Calculated properties

orthorhombic ordered Mg0.5Zn0.5Te (space group No. 31)
functional: AM05
calculated minimum direct band gap: 1.685 eV

bcc W
functional: DFT-r2SCAN
atomic volume: 16.0 Å^3/atom
experimental value: volume = 15.85 Å³/atom (diffraction)